formula & space group & case & method & remark & calculated band gap E$_g$ [eV] & measured \\
\hline
Pb6 S3 Se1 Te2 & C2/m, #12 & sheared by +5.4% between the [010] and [100] axes & WC & - & 0.30 & - \\
Al2 As1 Bi3 In2 & P$\bar{4}$m2, #115 & - & DFT (LDA) & - & 0.00 & - \\
ordered TaW$_{0.5}$Mo$_{0.5}$N$_2$ & Pmm2, #25 & - & hybrid DFT (HSE06) & - & 0.00 & - \\
ordered Mg$_{0.4}$Hg$_{0.2}$Zn$_{0.4}$O & R3m, #160 & external pressure of 6 GPa & hybrid DFT (HSE06) & - & 1.28 & - \\
ordered Hf$_{0.5}$Zr$_{0.5}$S$_{1.5}$Te$_{0.5}$ & Cm, #8 & +0.75% (100) biaxial strain & HSE06+D3(BJ) & - & 0.41 & - \\
LuAuOSe & Cmme & - & rev-vdW-DF2 & - & 0.48 & - \\
zircon-type scandium phosphate & I4$_1$/amd, #141 & - & hybrid DFT (HSE06) & - & 6.72 & optical gap 7.5 eV (powder, exciton peak in VUV luminescence excitation spectrum) \\
Ga4 In2 P1 Sb5 & P3m1, #156 & - & SG4 & - & 0.00 & - \\
As1 Bi1 In3 P1 & Imm2, #44 & - & r²SCAN50 & - & 1.63 & - \\
ScIn5N6 & P3m1 & - & DFT-PBEsol & - & 0.29 & - \\
ZrCrGe & I4/mmm & - & DFT (LDA) & - & 0.00 & - \\
Cs1 I1 O6 Pb1 & P312, #149 & external pressure of 20 GPa & hybrid DFT (HSE06) & - & 2.64 & - \\
Cu2 Mg1 S4 Si1 & Pmn2$_1$, #31 & -2.4% (010) biaxial strain & sX-LDA & - & 3.15 & unstrained Cu2 Mg1 S4 Si1 (Pmn21): band gap 3.2 eV (powder, UV/Vis/NIR diffuse reflectance) \\
ordered In$_{0.25}$Ga$_{0.75}$Sb & Pmm2, #25 & - & hybrid DFT (HSE06) & - & 0.48 & In0.25Ga0.75Sb (alloy, F-43m): band gap 0.5 eV (polycrystal, 300 K, electrical and optical) \\
In1 Li1 Se1 Te1 & R3m, #160 & - & SCAN0 & - & 2.81 & - \\
As1 In1 N1 Sb1 & R3m, #160 & - & HSE12s & - & 0.00 & - \\
zinc fluoride (ZnF$_2$) & R$\bar{3}$m, #166 & - & optB88-vdW & - & 4.00 & ZnF2 (P42/mnm): band gap 7.0 eV \\
La4Pd2Zn3Ag3 & Fmm2 & - & rev-vdW-DF2 & - & 0.00 & - \\
ordered In$_{0.5}$Ga$_{0.5}$S$_{0.75}$Se$_{0.25}$ & P3m1, #156 & external pressure of 3 GPa & DFT (LDA) & - & 0.90 & - \\
chalcopyrite zinc silicon nitride & - & -1.2% (001) biaxial strain & rSCAN & - & 3.92 & - \\
Na2Ga2S3Se & C2 & - & DFT-PBEsol & - & 2.36 & - \\
Cu1 Ga2 Rh3 & P$\bar{3}$m1, #164 & - & hybrid DFT (HSE06) & - & 0.00 & - \\
ordered Ba$_{0.8}$Ca$_{0.2}$Te & I4/mmm, #139 & +0.8% (110) biaxial strain & hybrid DFT (HSE06) & - & 2.26 & - \\
Ca1 Cl3 Cs2 I1 & Immm, #71 & - & DFT (LDA) & - & 4.03 & - \\
C1 Ge1 Si1 & P3m1, #156 & uniaxial [0001] strain of -3%, laterally clamped & DFT (r2SCAN) & - & 0.00 & - \\
tantalum diphosphide (TaP$_2$) & P6/mmm, #191 & - & hybrid DFT (HSE06) & - & 0.00 & - \\
silicon disulfide (SiS$_2$) & Ibam, #72 & - & DFT (r2SCAN) & - & 2.58 & - \\
Cs3LaSc2S6 & Cm & - & GAM & - & 2.27 & - \\
Gd2S3-type scandium oxide & - & - & TASK & - & 3.51 & Sc2O3 (Ia-3): band gap 6.0 eV (approximate) \\
Mo1 Nb2 Ru9 & P$\bar{3}$m1, #164 & - & r²SCAN-L & - & 0.00 & - \\
Ba2H3Br & P-3m1 & +3% shear strain between [11-20] and [1-100] & PBE0 & - & 3.79 & - \\
CsAu3Se2 & P-3m1 & on the lattice of CsAu3Te2 & hybrid DFT (HSE06) & doubtful: two programs disagree under PBEsol & 3.49 & - \\